First-principles data

Within r²SCAN, ordered Ga0.75Al0.25P (#156) is found to have a me* of 0.30 mₑ.

Zn3GeO4 (R3m) (-0.5% biaxial strain in the (0001) plane) was studied in rev-vdW-DF2, where its a equals 3.352 Å, its lattice parameter c equals 30.82 Å, its density equals 5.527 g/cm³, its ⟨dNN⟩ equals 1.991 Å, its distance from oxygen to the closest atom in its first coordination shell equals 1.963 Å and its longest O bond length in the first coordination shell equals 2.035 Å.

CaMg14Nb (#187) was studied in PET-OMAD-S (machine-learned potential), where its ΔEf equals 0.08 eV per atom.

Experimentally, NaNbO3 (Pbcm) has a smallest direct gap of 4.45 eV (295 K, spectroscopic ellipsometry). sodium niobate (NaNbO3) (#160) was studied in GW (G0W0@LDA), where its calculated smallest valence-to-conduction band gap at the same k-point equals 5.017 eV.